* Pu3Ge in #99: PET-OMat-S (machine-learned potential) (remark: doubtful) atomic volume 21.8 A^3/atom
* MoMnCu6 in #187: r2SCAN (remark: not the ground state) E_form 0.19 eV/atom
* Mn4Pt2LiCu in C222: HSE06 theoretical bandgap 0.00 eV
* Cu2MoSe4 in #121, +2.4% [100]/[001] shear strain: HSE06 theoretical direct gap E_g,dir 1.805 eV, median of the optical transition energies 4.180 eV
* ScPt2Ge in Cmcm: HSE06 theoretical bandgap 0.00 eV
* MgCd3Te4 in #7: r²SCAN+D4 (remark: doubtful: it includes the strain energy of another functional's geometry) energy relative to the ordered I-42m structure -0.113 meV per atom
* V5RhIn2 in #115, +4.5% [100]/[001] shear strain: LDA electronic density of states near the Fermi level (within about 0.2 eV) 0.832 states/eV per atom
* Mo8Ni in I4/mmm: SevenNet-0 (machine-learned potential) K_0 245 GPa
* CrBrI2 in #63: N12-SX (remark: not the ground state) net spin moment 0.75 μB per atom
* V2InO6 in #12: optB88-vdW net spin moment 0.11 μB per atom
* Cr2GaC MAX phase in P63/mmc: HSE06 electronic density of states near the Fermi level (within about 0.2 eV) 0.282 states/eV per atom, G_H 157.2 GPa, Young's modulus (Voigt–Reuss–Hill average) 383.1 GPa, elastic tensor component C11 428.0 GPa, elastic tensor component C12 117.0 GPa, elastic tensor component C13 138.9 GPa
* Y3Co7Pt2 in #166: PBEsol atomic volume 14.8 A^3/atom
* MgSc4Co5 in #123, fixed MgV4Co5 cell: LAK (remark: doubtful) electronic density of states near the Fermi level (within about 0.2 eV) 0.259 states/eV per atom
* KHSe in #11: r2SCAN (remark: doubtful: it relaxed to a cell whose proportions differ from the given one's by over 8%; without LO-TO splitting) ω_max(Γ) 2375 cm-1
* CaTl2Bi2 in #194: MACE-MPA-0 (machine-learned potential) E_form -0.20 eV/atom
* Nb4WSe10 in #160, +1.5% (0001) biaxial strain: rVV10 atomic volume 22.9 A^3/atom
* Sr2GeO2S2 in #12: LDA theoretical bandgap 1.97 eV
* Ru2Ni in #12: r2SCAN atomic volume 12.6 A^3/atom
* PdAuIn in #74: PET-OMat-S (machine-learned potential) G_H 35.42 GPa, Young's modulus (Voigt–Reuss–Hill average) 93.88 GPa, VRH Poisson's ratio 0.325, polycrystalline longitudinal sound velocity 3.560 km s⁻¹, transverse wave speed c_T in a polycrystalline solid 1.812 km s⁻¹, Debye temperature derived from elastic moduli 217.6 K
* MnAl6Ga2 in #189: r2SCAN electronic density of states near the Fermi level (within about 0.2 eV) 0.321 states/eV per atom
* Li2MnSiSe4 in #121, +2.25% (001) biaxial strain: r2SCAN effective mass of electrons 1.51 m_e
* Cu2HfTe3 in #44: HSE06 atomic volume 29.2 A^3/atom [measured: Cu2HfTe3 (C2/m): volume 24.42 Å³/atom (diffraction)]
* LaIrGa2 in Cmcm: rev-vdW-DF2 atomic volume 21.1 A^3/atom
* TiAl3-type VPt3, +2.4% (001) biaxial strain: WC net spin moment 0.07 μB per atom [measured: unstrained VPt3 (I4/mmm): saturation moment per atom 0.025 μB (4.2 K, high-field magnetization to 150 kOe)]